{"compound": "Sc4CoZnAl2", "space_group": "R-3m", "method": "SevenNet-0 (machine-learned potential)", "bulk modulus [GPa]": 73}
{"compound": "VCr₂", "space_group": "Fd3̄m", "method": "r2SCAN", "density of states within about 0.4 eV of the Fermi level [states/eV per atom]": 1.154}
{"compound": "Zr₄Ta₂BiSb", "space_group": "P4/mmm", "system": "2:2 superlattice", "method": "r2SCAN", "density of states within about 0.4 eV of the Fermi level [states/eV per atom]": 0.622}
{"compound": "zinc-blende ScN", "method": "SevenNet-0 (machine-learned potential)", "volume [Å³/atom]": 15, "lab value": "ScN (Fm-3m): volume 11.46 Å³/atom (diffraction)"}
{"compound": "MgAgP", "space_group": "P4/nmm", "method": "r²SCAN+D3(BJ)", "energy of formation [eV/atom]": -0.4}
{"compound": "Mg₄Ru₂CuAg", "space_group": "P4/mmm", "system": "1:1 superlattice", "method": "HSE12s", "volume [Å³/atom]": 15}
{"compound": "Ba₂Mg₂BiSbH₂", "space_group": "P2₁/m", "system": "2:2 superlattice", "method": "PET-OMat-S (machine-learned potential)", "bulk modulus [GPa]": 28}
{"compound": "LiCuSiS₃", "space_group": "P1", "system": "1:1 superlattice", "method": "PBEsol", "mean electron mass [m_e]": 0.26}
{"compound": "Au₆CuPdIn₂", "space_group": "P3m1", "system": "1:1 superlattice", "method": "r²SCAN-L", "remark": "doubtful: it includes the strain energy of another functional's geometry", "energy of formation [eV/atom]": 0.0}
{"compound": "TiIr₅", "space_group": "Cmmm", "method": "LDA", "remark": "doubtful: it includes the strain energy of another functional's geometry", "energy of formation [eV/atom]": -0.5}
{"compound": "1T-TiS₂", "method": "r²SCAN+D3(BJ)", "remark": "doubtful: the gap is so narrow that the bands may be crossed or inverted", "calculated band gap [eV]": 0.1, "lab value": "band gap 0.3 eV (CdI2 type, single crystal)"}
{"compound": "NbW₂Al", "space_group": "P4/mmm", "method": "rev-vdW-DF2", "density of states within about 0.4 eV of the Fermi level [states/eV per atom]": 0.754}